Computed values

BEEF-vdW gives Ga<sub>7</sub>P<sub>4</sub>Sb<sub>3</sub> [R3m] a formation energy of -0.2 eV/atom.
RS-DDH predicts that RbH [P63/mmc] has a theoretical band gap of 5.4 eV. In the lab, RbH (Fm-3m) shows an optical gap of 4.91 eV (at an unstated temperature, by optical transmission).
GGA-PBEsol predicts that MgVO<sub>2</sub> [C2/m] (+2% uniaxial strain parallel to [100]) (remark: doubtful: the gap is so narrow that the bands may be crossed or inverted) has a theoretical band gap of 0.0 eV.
MACE-MPA-0 (machine-learned potential) predicts that Ni<sub>2</sub>ZnSb [Fm-3m] has a lowest optical phonon at the zone centre (negative if imaginary) of 78.08 cm⁻¹.